Calculated properties

## 2H-MoTe₂
rev-vdW-DF2 results
average volume per atom: 25 Å³ per atom
measured: volume 24.96 Å³/atom (diffraction)

## CaMoF₆ (space group R3̄, No. 148)
r²SCAN+U results
average volume per atom: 16 Å³ per atom

## Al5As3Se3 (space group Pmm2)
r²SCANh results
average volume per atom: 24 Å³ per atom

## CuHgMn₂O₆ (space group C2/m, No. 12)
r²SCAN+U results
average volume per atom: 14 Å³ per atom